## Y₄As₃Se in Pm3̄m
DFT-r2SCAN results
average volume per atom: 24.4 Å^3/atom

## TaBr₃Cl in C2/m, hydrogen interstitial (Hᵢ)
the study of a defect (r²SCAN+rVV10, against HSE06's band edges) results
formation energy of the defect with the Fermi level at mid-gap, under growth conditions that favour it: 1.31 eV

## TlScW₂O₈ in P2/c
DFT-r2SCAN results
ρ: 7.56 g cm⁻³
formation energy ΔE_cp relative to the most competing phases: 14 meV/atom
cohesive energy per atom: 6.22 eV atom⁻¹

## Ti₃Ta₂₂Hg₅(001) surface in P4
RPBE results
E_ad of H using RPBE: -0.01 eV
*OH adsorption energy ΔE from RPBE: 0.29 eV
ΔE_H* − ΔE_OH* from RPBE: -0.30 eV

## weberite-type Y₃TaO₇ in C222₁
r²SCANh results
theoretical energy gap: 4.98 eV

## MgAl₂SiC₃ in P2₁/c
HSEsol results
theoretical energy gap: 1.82 eV

## Sr₂HfO₄ in Pbca
DFT-r2SCAN results
magnetic moment: 0.00 Bohr magnetons per atom

## Cs2MgS3 in C2/m
DFT-HSE06 results
theoretical minimum direct band gap: 3.08 eV

## K2Nb3O6 in P63/mcm
DFT-r2SCAN results
formation energy per atom: -2.53 eV atom⁻¹

## Sc₆IrO₁₂ in R3̄
DFT-r2SCAN results
remark: the magnetic order is undecided
magnetic moment: 0.16 Bohr magnetons per atom

## HfGeTe4 in Cmc21
DFT-HSE06 results
theoretical energy gap: 0.78 eV
experiment: band gap 0.6 eV (UV-vis-NIR absorption)

## LaZr₃N₅ in Cmcm
DFT-r2SCAN results
magnetic moment: 0.00 Bohr magnetons per atom

## ordered Ge₀.₁₂₅Si₀.₈₇₅ in R3̄m
r²SCAN+rVV10 results
magnetic moment: 0.00 Bohr magnetons per atom

## cubic caesium potassium antimonide
G0W0@r²SCAN results
theoretical E_g (G0W0): 2.24 eV
experiment: band gap 1.0 eV

## Ag₂HgGeSe₂S₂ in Pc, spin polarization neglected
DFT-r2SCAN results
formation energy per atom: -0.28 eV atom⁻¹

## RbMgBi(001) surface in P4/nmm
r²SCAN+rVV10 results
ionization potential (IP): 2.03 eV

## Ti₂GeO₆ in I4/m
DFT-HSE06 results
theoretical energy gap: 4.05 eV

## Ba2Nb2O7 in Pnma
DFT-HSE06 results
theoretical minimum direct band gap: 4.10 eV

## AlRhF6 in Imma
DFT-r2SCAN results
formation energy per atom: -2.80 eV atom⁻¹

## Ni₈PtGa₁₈S₃₆(001) surface in C2/m
r²SCAN+rVV10 results
specific surface energy: 0.13 J/m2

## ordered CdTe₀.₅S₀.₅ in Pmc2₁
DFT-HSE06 results
theoretical energy gap: 1.03 eV

## Li₆MgTe₄ in P4̄m2
DFT-r2SCAN results
bulk modulus K: 29 GPa

## GaSiSe(0001) surface in R3̄m
r²SCAN+rVV10 results
specific surface energy: 0.13 J/m2

## NiHf₇O₁₆ in C2/c
DFT-HSE06 results
theoretical E_g (with SOC): 2.68 eV

## CaSnTe2 in R-3m, interstitial H
r²SCAN+rVV10, against HSE06's band edges results
donor depth below E_c: 1.22 eV
acceptor transition level relative to the valence band maximum: 0.30 eV
deepest defect energy level (above the VBM or below the CBM, whichever is closer): 0.30 eV
defect formation energy of interstitial hydrogen in the +1 charge state for E_F at the top of the valence band: 1.72 eV

## RbTaTeO₆ in P4₁22
DFT-HSE06 results
theoretical minimum direct band gap: 3.82 eV

## Sc₃ZrN(0001) surface in P6₃/mmc
DFT-r2SCAN results
specific surface energy: 1.22 J/m2

## Zr₃₂N₄₃ in Cm
DFT-r2SCAN results
formation energy per atom: -1.76 eV atom⁻¹

## HgBe₂Te₃(100) surface in Imm2
r²SCAN+rVV10 results
ionization potential (IP): 5.44 eV

## Sr₅Pt₆Ga₆(211) surface in Im3̄m
DFT-r2SCAN results
specific surface energy: 0.92 J/m2

## BaLa₂O₄ in Pnma
a calculation of effective masses (r²SCAN on HSE06's structure, without spin-orbit coupling) results
energy separation between the highest and second-highest valence bands at the VBM k-point: 0.00 eV

## MnNiSi in P6̄2m
DFT-r2SCAN results
remark: the magnetic order is undecided
magnetic moment: 1.09 Bohr magnetons per atom
experiment: MnNiSi (Pnma): saturation moment per atom 0.773 μB (300 K, at 20 kOe)